Calculated properties

As measured, Ga2Te3 (F-43m) has a formation enthalpy of -199 kJ/mol (298 K, calorimetry). With GAM, we obtain for digallium tritelluride in I4₁md, no. 109 (remark: doubtful: it includes the strain energy of another functional's geometry) a formation energy from the elements of -0.29 eV/atom.

Calculations on Rb₂ZrCl₂I₄ in C2/m, no. 12 with optB86b-vdW yield a computed band gap of 1.90 eV.

Calculations on Li₃Zn in I4/mmm, no. 139 with HSE06 yield a lowest optical-branch frequency at the BZ center (negative for an imaginary mode) of 163.5 cm⁻¹.

With B3LYP+SOC, we obtain for RbAlPH in P63mc (-1.5% biaxial strain in the (0001) plane) an atomic volume of 22.0 Å³ per atom.

Calculations on Mg₂ZnO₃ in I4/mmm, no. 139 ([001] axis strained uniaxially by +0.8%) with PBEsol on HSE06 bands + SOC yield an orientation-averaged electron mobility at 300 K of 269.7 cm²/Vs, an electron mobility parallel to the applied stress at 300 K of 254.9 cm²/Vs and a μ_n (⊥ stress, avg., 300 K) of 277.1 cm²/Vs.

Calculations on MoPt2-type WPt₂ ((001) plane strained biaxially by +1%) with HSE12 yield an atomic volume of 15.2 Å³ per atom.

When IrO2 (P42/mnm) is measured, the volume is 10.68 Å³/atom (diffraction). Calculations on iridium dioxide in P4₂/mnm, no. 136 with r2SCAN yield an atomic volume of 10.6 Å³ per atom.

With HSE06+D3(BJ), we obtain for Re₂SSeTe₂ in P3m1, no. 156 a computed band gap of 0.00 eV.

Calculations on Ta₂VCrCo₂ in C2/m, no. 12 with PBEsol yield a Θ_D (elastic) of 414.1 K.

With PBEsol, we obtain for Lu₂SbTe in R3m, no. 160 a formation energy from the elements of -1.07 eV/atom.

Calculations on Cs₂PbCl₂At₂ in I4/mmm, no. 139 (pressure: 6 GPa) with PBEsol (remark: without LO-TO splitting) yield a highest Γ-point phonon frequency of 246 cm⁻¹.

With N12, we obtain for PdCu in P4/mmm (on the lattice of AuCu) (remark: without LO-TO splitting) a highest Γ-point phonon frequency of 190 cm⁻¹.

With PBEsol, we obtain for LiAl₂NbO₆ in R3, no. 146 an orientationally averaged effective hole mass (harmonic average) of 2.311 m₀, a shear modulus (VRH average) of 84.07 GPa, an isotropic Young's modulus in the Voigt–Reuss–Hill (VRH) scheme of 215.7 GPa, an elastic stiffness c11 of 317.1 GPa and an elastic stiffness c12 of 144.2 GPa.

Calculations on Sc₂ZnSnO₆ in R3, no. 146 with HSE06 yield an atomic volume of 11.7 Å³ per atom.

With r2SCAN, we obtain for NaAg₂BiBrCl₅ in P1, no. 1 a conduction-band effective mass of 1.10 m₀.

With r2SCAN+D3(BJ), we obtain for Sn₃SeS₅ in R3, no. 146 (remark: without LO-TO splitting) a highest Γ-point phonon frequency of 336 cm⁻¹.

Calculations on La₃YS₆ in P3m1, no. 156 with PBEsol yield an elastic stiffness c13 of 54.27 GPa, an elastic stiffness c33 of 59.75 GPa, an elastic stiffness c44 of 41.89 GPa, a Poisson's ratio (Voigt–Reuss–Hill average) of 0.356, a v_L (polycrystal) of 4.407 km s⁻¹ and a transverse elastic wave velocity in the polycrystal of 2.081 km s⁻¹.

Calculations on CsSnGaF₆ in P1, no. 1 ([001] axis strained uniaxially by -2.4%) with PBEsol yield a strain energy of 0.465 meV per atom and an axial stress under uniaxial loading (tensile positive) of -0.331 GPa.

Calculations on Mg₃Sc₂Os in P4/mmm, no. 123 with HSE06 yield a computed band gap of 0.00 eV.

Calculations on RuPt in R3̄m, no. 166 with r2SCAN yield a unit-cell edge length a of 2.716 Å, a c-axis length of 27.13 Å, a ρ_calc of 17.02 g cm⁻³ and an avg. NN distance r_NN of 2.640 Å.

With PET-OMat-S (machine-learned potential), we obtain for Pb₃ZnS₄ in P4/mmm, no. 123 (lattice fixed to that of Pb₃SnS₄) (remark: without LO-TO splitting) a highest Γ-point phonon frequency of 299 cm⁻¹.

Calculations on Y2Se3 in C2/c with PBEsol yield a conduction-band effective mass of 0.34 m₀.

Calculations on TiNbMo₄ in P3̄m1, no. 164 with HISS yield a lowest optical-branch frequency at the BZ center (negative for an imaginary mode) of 179.1 cm⁻¹.

With BEEF-vdW, we obtain for Ag2ZnGeTe4 in I-42m a computed band gap of 0.00 eV.